Compound & Space group & Case & Theory & Remark & Highest zone-center phonon [cm⁻¹] & lab value \\
\hline
β-Sn3N4 & P63/m & - & r²SCAN & without LO-TO splitting & 777 & - \\
coloradoite (mercury telluride) & - & - & GGA-PBE & without LO-TO splitting & 98 & HgTe (zinc blende, F-43m): highest zone-centre phonon = 116 cm⁻¹ (film, 1.5 K, resonant Raman scattering) \\
CuPt-ordered Ga2PAs & R3m & +2.25% biaxial strain in the (0001) plane & GGA-PBE & without LO-TO splitting & 332 & - \\
hcp potassium & P6_3/mmc, no. 194 & - & MACE-MPA-0 (machine-learned potential) & without LO-TO splitting & 54 & - \\
PdNiAu2Sn4 & P-3m1 & - & MACE-MPA-0 (machine-learned potential) & without LO-TO splitting & 205 & - \\
ordered PbGe0.25Sn0.75 & Cm, no. 8 & - & GGA-PBEsol & without LO-TO splitting & 174 & - \\
VMoN2 & P-3m1, no. 164 & - & revPBE & without LO-TO splitting & 605 & - \\
CdBi2 & I4_122, no. 98 & - & PET-OMAD-S (machine-learned potential) & without LO-TO splitting & 128 & - \\
In2GaAlSb4 & P3m1 & - & PET-OMat-S (machine-learned potential) & without LO-TO splitting & 293 & - \\
hcp ruthenium & - & +1.5% equibiaxial strain in (10-10) & PET-OMAD-S (machine-learned potential) & without LO-TO splitting & 230 & - \\
double perovskite Ba2ScNbO6 & Fm-3m & - & GGA-PBE & without LO-TO splitting & 763 & - \\
Nb4BPO2 & P-3m1, no. 164 & - & SevenNet-l3i5 (machine-learned potential) & without LO-TO splitting & 779 & - \\
Li2HCl & P4/mbm, no. 127 & - & PET-OMAD-S (machine-learned potential) & without LO-TO splitting & 890 & - \\
HfSnS4 & - & sheet & MACE-MPA-0 (machine-learned potential) & without LO-TO splitting & 311 & - \\
cesium tin(IV) iodide double perovskite & - & -1% equibiaxial strain in (110) & GGA-PBE & without LO-TO splitting & 151 & - \\
CdZnS2 & P-4m2 & -4.5% uniaxial strain along [100] & GGA-PBE & without LO-TO splitting & 302 & - \\